We ran PBE+D3(BJ) on Al₄AsPSe₃ [No. 187] and found that its calculated band-gap energy is 0.00 eV.
We ran r²SCAN+rVV10 on MgOS [No. 160] (ε_biax = +1.6% in the (0001) plane, all other strains zero) and found that its calculated band-gap energy is 0.00 eV.
When ordered In₀.₅Ga₀.₅As [No. 160] (ε_biax = -4.5% in the (0001) plane, all other strains zero) is calculated with DFT-PBE, the calculated band-gap energy is 0.00 eV. In experiments on In0.5Ga0.5As (alloy, F-43m), the band gap is 0.72 eV (polycrystal, 300 K, direct, n = 5e16 to 2.5e18 cm-3, photoconductivity).
When AlAsGa₃P₃ [No. 8] (biaxially strained by +1.5% in the (001) plane) is calculated with DFT-r2SCAN, the calculated band-gap energy is 1.61 eV.
When ordered Hg₀.₃₇₅Zn₀.₆₂₅Se [No. 6] (biaxially strained by +2% in the (001) plane) is calculated with DFT (LDA), the calculated band-gap energy is 0.00 eV.
We ran AM05 on wurtzite AlSb [P63mc] (-0.5% biaxial strain in the (11-20) plane) and found that its calculated band-gap energy is 1.01 eV. In the lab, unstrained AlSb (F-43m) shows a band gap of 1.63 eV (300 K, bulk).
We ran PBE+D3 on ordered Mg₀.₅Zn₀.₅O [No. 156] (-0.8% uniaxial strain parallel to [0001]) and found that its calculated band-gap energy is 1.74 eV. Experimentally, Mg0.5Zn0.5O (alloy) has a band gap of 4.5 eV (film, metastable solid solution).
We ran HSE06@PBE on BiBr₃ [No. 12] and found that its calculated band-gap energy is 3.42 eV.
We ran GLLB-SC on BP [No. 187] and found that its calculated band-gap energy is 1.15 eV. In experiments on BP (F-43m), the band gap is 2.0 eV (300 K).
We ran PBE+D3 on Ag4Cu5Sn2Sb [Cm] (-4.5% biaxial strain in the (001) plane) and found that its calculated band-gap energy is 0.00 eV.
When ordered Cd₀.₅Zn₀.₅Te [No. 115] (biaxially strained by -2.4% in the (110) plane) is calculated with PBE0@PBE, the calculated band-gap energy is 2.39 eV.
When Fe6Co [C2/m] (-1.5% uniaxial strain along [001], other dimensions held) is calculated with DFT-PBE, the calculated band-gap energy is 0.00 eV.
When cubic GaN (biaxially strained by +2.4% in the (001) plane) is calculated with DFT-PBEsol, the calculated band-gap energy is 1.45 eV. Measurements on unstrained GaN (zincblende, F-43m) find a band gap of 3.24 eV (300 K, direct).
When ZrSi5C6 [P3m1] is calculated with DFT-r2SCAN, the calculated band-gap energy is 1.15 eV.
We ran RPBE on a two-dimensional (2D) nanosheet of ordered Mo₀.₅W₀.₅S₂ and found that its calculated band-gap energy is 1.63 eV.
We ran PBEsol+SOC on InB2Sb2As [P3m1] (at 6 GPa) and found that its calculated band-gap energy is 0.00 eV.
We ran DFT-PBEsol on CeSb [No. 225] (biaxially strained by +2% in the (001) plane) and found that its calculated band-gap energy is 0.00 eV. As measured, unstrained CeSb (Fm-3m) has a band gap of 0 eV (a metal, no gap).
We ran DFT-PBE on Nb₂O₈TiV [No. 12] (sheared by +4.5% between the [010] and [001] axes) and found that its calculated band-gap energy is 0.00 eV.
We ran DFT-r2SCAN on BiLiO₃ [No. 148] (with the lattice vectors of LiNbO₃) and found that its calculated band-gap energy is 2.11 eV. In the lab, unstrained BiLiO3 (Pccn) shows an optical gap of 1.63 eV (diffuse reflectance).
When Hf2SnC MAX phase [P63/mmc] is calculated with DFT-PBEsol, the calculated band-gap energy is 0.00 eV.
When Sc2GaAlN4 [P4/mmm] is calculated with LDA+SOC, the calculated band-gap energy is 0.20 eV.
When ordered In₀.₅Al₀.₅P [No. 115] is calculated with DFT (LDA), the calculated band-gap energy is 1.39 eV. When In0.5Al0.5P (alloy, F-43m) is measured, the smallest direct gap is 2.69 eV (film, 5 K).
We ran revTPSS on Ga₂GeO₇Si [No. 8] and found that its calculated band-gap energy is 2.94 eV.
We ran HSE06@PBE on Ca2LaRuO6 [R-3] and found that its calculated band-gap energy is 2.38 eV.